DFT results

With DFT (PBEsol), we obtain for ReO3-type O3W ([001] axis strained uniaxially by +1%) a volume of 14 Å³/atom. In experiments on unstrained O3W (P21/c), the volume is 13.24 Å³/atom (diffraction). Calculations on rhombohedral perovskite AlLaO3 (at a pressure of 3 GPa) with DFT (PBEsol) yield a volume of 11 Å³/atom. Experiment gives AlLaO3 (R-3c) at ambient pressure a volume of 10.85 Å³/atom (diffraction). With DFT (PBEsol), we obtain for AlNi (space group P-6m2) a volume of 12 Å³/atom. Experiment gives AlNi (Pm-3m) a volume of 11.96 Å³/atom (diffraction). With SevenNet-l3i5 (machine-learned potential), we obtain for ClNPt2 (space group P4_2) a volume of 22 Å³/atom.